Simulation summary

compound	space group	system	functional	result	lab value
Y₂CoVN₄	P2₁	-	r²SCAN	V/N 12 Å³/atom	-
LaCrO₃	Imma	-	r2SCAN+U	enthalpy of formation -3.2 eV per atom	LaCrO3 (Pnma): formation enthalpy = -1536 kJ/mol (298.15 K, from solid-state cell emf measured at 875-1175 K)
LiSr₄CuNi₂N₄	Fmmm	(101) face, spin-paired calculation	r²SCAN	work function φ 2.7 eV	-
SrAgAl	Pmma	-	r²SCAN	V/N 25 Å³/atom	-
Y₂HfH₇	P-3m1	-	r²SCAN	bulk modulus K 108 GPa	-
LiYFe₂Zr₂N₆	Cm	-	r²SCAN	ρ_calc 5.19 g/cm³; cohesive energy 5.71 eV per atom	-
YMnC	P4₂/nnm	-	r²SCAN	maximum magnetic moment on an individual atom 2.89 μ_B; saturation magnetic polarisation J_s 0.00 T; unsigned degree of spin polarisation at E_F 0.00 %; energetic preference for ferromagnetism over the lowest-lying alternative ordering -111 meV per magnetic atom	-
Mg3O2S	C2/m	-	r2SCAN+rVV10	enthalpy of formation -2.5 eV per atom	-
PbHg₂F₆	P321	(10-10) face	r²SCAN	γ_surf 0.3 J/m2	-
LiO₃	Imm2	-	r2SCAN+rVV10	net magnetization 0.0 μB/atom	-
Cs₃AgO	Pm-3m	(211) face	r²SCAN	γ_surf 0.1 J/m2	-
V₃Se₅	P2₁/m	-	r2SCAN+rVV10	net magnetization 0.6 μB/atom	-